Simulation summary

Calculations on the neutral point defect V_Sb in calcium iron antimonide CaFe4Sb12 (No. 204) (34-atom cell) with r²SCAN yield a mean radial displacement of the defect's first coordination shell (positive outward) of 0.050 Å and a largest atomic shift in the host crystal of 0.168 Å.
Calculations on the silver bismuth tungsten oxide AgBiW2O8 (No. 12) with r²SCAN yield a lattice parameter a of 10.20 Å, a unit-cell parameter b of 11.06 Å and a length of lattice vector c of 7.272 Å.
Calculations on the (010) surface of TiSnS4 (P21/c) (9.2 Å film) with N12 (remark: doubtful: it includes the strain energy of another functional's geometry) yield a surface formation energy of -0.45 J m-2.
Calculations on the Ta-Pd-Ag compound Ta2Pd4Ag3 (No. 12) with vdW-DF yield an electronic DOS in a window of about ±0.4 eV centered on the Fermi energy of 0.414 states/eV per atom.
Calculations on the point defect S_Se (site 3 of 6) in hafnium selenide Hf2Se3 (No. 9) (1 in 24) with r²SCAN yield a lattice parameter a of 11.15 Å, a unit-cell parameter b of 6.448 Å, a length of lattice vector c of 13.03 Å, an avg. dopant–NN distance (4 neighbors) of 2.506 Å and a relative change in mean atomic volume of -0.376 %.
With PET-MAD-S 1.6 (machine-learned potential), we obtain for CsLaSTe (No. 160) an atomic volume of 37.4 A^3/atom.
With PBEsol, we obtain for Be2SnSiAs4 (I-4) an average electron effective mass of 0.29 m₀.
With RPA@r2SCAN, we obtain for the molybdenum boride MoB (No. 62) an E_form of -0.47 eV atom⁻¹. In the lab, MoB (I41/amd) shows a formation enthalpy of -103.9 kJ/mol (powder, 298 K).